{"compound": "Ta2NbSi6", "space_group": "C222", "method": "PET-OMat-S (machine-learned potential)", "enthalpy of formation [eV per atom]": -0.49}
{"compound": "CsCl-type ZrRu", "system": "5 GPa", "method": "revPBE", "remark": "without LO-TO splitting", "highest phonon wavenumber at q = 0 (without LO–TO splitting) [cm⁻¹]": 191}
{"compound": "B2 cobalt aluminide", "system": "+3% axial strain in the [111] direction", "method": "PBE", "wavenumber of the lowest-lying optical phonon at the Brillouin zone centre (negative if imaginary) [cm⁻¹]": 293.7}
{"compound": "MoReS2Se2", "space_group": "P3m1, trigonal", "method": "PBEsol", "net magnetization [Bohr magnetons per atom]": 0.04}
{"compound": "4H-SiC", "space_group": "P63mc", "system": "+2.4% biaxial strain in the (0001) plane, other dimensions held", "method": "GW (G0W0@PBE)", "calculated bandgap energy [eV]": 2.91, "observed": "unstrained SiC (4H, P63mc): band gap 3.3 eV"}
{"compound": "ordered Cd0.5Zn0.5S", "space_group": "P3m1, trigonal", "system": "(0001) plane strained biaxially by -3%", "method": "r2SCAN", "remark": "without LO-TO splitting", "highest phonon wavenumber at q = 0 (without LO–TO splitting) [cm⁻¹]": 355}
{"compound": "In2Ga2SSe3", "space_group": "P3m1", "system": "+2% biaxial strain in the (0001) plane", "method": "PBE+D3(BJ)", "remark": "doubtful: the gap is so narrow that the bands may be inverted", "me* [mₑ]": 0.09}
{"compound": "GaS (gallium(II) sulfide)", "space_group": "P63mc, hexagonal", "method": "PBE+D3(BJ)", "enthalpy of formation [eV per atom]": -0.74, "observed": "GaS (P63/mmc): formation enthalpy -210 kJ/mol (298 K)"}
{"compound": "CsCl-type ZrCu", "method": "r2SCAN", "remark": "doubtful", "average DOS within approximately ±0.2 eV of the Fermi level [states/eV per atom]": 0.589, "highest spin moment of any atom [μ_B]": 0.395}
{"compound": "MnFe3", "space_group": "C2/m, monoclinic", "system": "+1.5% axial strain in the [001] direction", "method": "PBE", "volume [Å3/atom]": 11.0}
{"compound": "CuAu-ordered In0.5Ga0.5Sb", "system": "(001) plane strained biaxially by -1%", "method": "LDA", "lattice strain Δd/d0 of the (001) planes [%]": 1.034}
{"compound": "Ti8CN7", "space_group": "Cmmm, orthorhombic", "system": "(001) plane strained biaxially by +3%", "method": "r2SCAN", "average DOS within approximately ±0.4 eV of the Fermi level [states/eV per atom]": 0.414, "strain energy per atom [meV/atom]": 32.05, "mean biaxial stress (tension positive) [GPa]": 16.81}